Computed values

At the r2SCAN meta-GGA level, α-UNa2O4 (applied [010]–[100] shear of +1.5%) shows a static dielectric constant κ of 10.3.

According to GGA-PBEsol, SrAuAgO2 in C2/c, No. 15 has a static dielectric constant κ of 12.5.

At the GGA-PBEsol level, GaAlZnSe2Te2 in C2, No. 5 shows a static dielectric constant κ of 11.4.

As measured, unstrained WMgO4 (P2/c) has a static permittivity of 18 (298 K, component eps11, 5-500 kHz). According to GGA-PBEsol, monoclinic WMgO4 (+0.75% axial strain in the [100] direction) has a static dielectric constant κ of 13.6.

According to GGA-PBEsol, BiSrCs in P4/nmm, No. 129 (remark: doubtful) has a static dielectric constant κ of 12.6.

According to GGA-PBEsol, LiAgCrO4 in I-4 has a static dielectric constant κ of 7.2.

In the lab, unstrained MgSiN2 (Pna21) shows a static permittivity of 9.5 (powder). At the GGA-PBEsol level, chalcopyrite MgSiN2 (-2.4% (001) biaxial strain) shows a static dielectric constant κ of 8.5.

In the lab, Hf2La2O7 (pyrochlore, Fd-3m) shows a static permittivity of 22 (298 K, approximate, 25 nm epitaxial film on Si(001), high frequency, C-V accumulation capacitance). At the GGA-PBEsol level, Hf2La2O7 in P21, No. 4 shows a static dielectric constant κ of 30.4.